We ran HSE06 on Pb₅Se₄Te in No. 139 and found that its calculated widest DOS gap near the Fermi level EF is 0.733 eV and its calculated E_gap (HOMO-LUMO) is 0.733 eV.
We ran HSE12s on hexagonal tungsten silicide in No. 180 and found that its calculated widest DOS gap near the Fermi level EF is 0.371 eV and its calculated E_gap (HOMO-LUMO) is 0.371 eV. Experiment gives WSi2 (hexagonal, P6222) a band gap of 0.4 eV (film, from temperature dependence of resistivity, resistivity versus temperature).
We ran HISS on 2H-molybdenum(IV) selenide in No. 194 and found that its calculated widest DOS gap near the Fermi level EF is 1.457 eV and its calculated E_gap (HOMO-LUMO) is 1.457 eV. As measured, it has a band gap of 1.1 eV (layer-type).
We ran HSE06 on neutral antisite Mg on the Cd sublattice (MgCd) (site 2 of 2) in Cd₃Mg₃O₈Zn₂ in No. 38 (32-atom cell) and found that its calculated widest DOS gap near the Fermi level EF is 2.145 eV and its calculated E_gap (HOMO-LUMO) is 2.145 eV.
We ran AM05 on a neutral B-site vacancy (VB) in B₂Ba₂MgS₆ in No. 12 (33-atom cell) and found that its calculated widest DOS gap near the Fermi level EF is 1.653 eV and its calculated E_gap (HOMO-LUMO) is 0.129 eV.
When Fe substituting for Sn in La2Sn2O7 in Fd-3m (1 in 8) is calculated with HSE06, the calculated widest DOS gap near the Fermi level EF is 1.598 eV, the calculated E_gap (HOMO-LUMO) is 1.598 eV, the net μ_spin per cell is 4 μ_B and the highest spin moment of any atom is 3.586 μ_B. In the lab, undoped La2Sn2O7 (cubic, Fd-3m) shows an optical gap of 3.93 eV (hydrothermal powder, 13 nm crystallites, from absorption edge, UV-vis diffuse reflectance).
When BSSe in No. 2 is calculated with HSE06+D3(BJ), the calculated widest DOS gap near the Fermi level EF is 2.686 eV and the calculated E_gap (HOMO-LUMO) is 2.686 eV.
When S-site P (P_S) in CuK₂S₄V in No. 70 (1 in 16) is calculated with PBE0, the calculated widest DOS gap near the Fermi level EF is 1.851 eV, the calculated E_gap (HOMO-LUMO) is 1.851 eV, the net μ_spin per cell is 1 μ_B and the highest spin moment of any atom is 0.347 μ_B.
When rock-salt tin monotelluride in No. 225 is calculated with CAM-B3LYP, the calculated widest DOS gap near the Fermi level EF is 2.523 eV and the calculated E_gap (HOMO-LUMO) is 2.523 eV. As measured, it has a band gap of 0.3 eV (0 K).
When the neutral vacancy (VP) (site 1 of 4) in elemental phosphorus in No. 38 (24-atom cell) is calculated with rVV10, the calculated widest DOS gap near the Fermi level EF is 0.982 eV and the calculated E_gap (HOMO-LUMO) is 0.000 eV. In experiments on undoped P (orthorhombic black phosphorus (A17), Cmce), the band gap is 0.35 eV.
When Al-site Ni (NiAl) in beta-dialuminium titanium pentaoxide in No. 63 (8.33% Ni) is calculated with DD-RSH-CAM (remark: doubtful: the result may owe much to the strain of another method's geometry), the calculated widest DOS gap near the Fermi level EF is 3.728 eV, the calculated E_gap (HOMO-LUMO) is 2.633 eV and the highest spin moment of any atom is 1.487 μ_B.
When O-site Se (SeO) (next to 2 Ba and 4 Sr) in BaO₄Sr₃ in No. 221 (1 in 16) is calculated with PBE0, the calculated widest DOS gap near the Fermi level EF is 4.131 eV and the calculated E_gap (HOMO-LUMO) is 4.131 eV.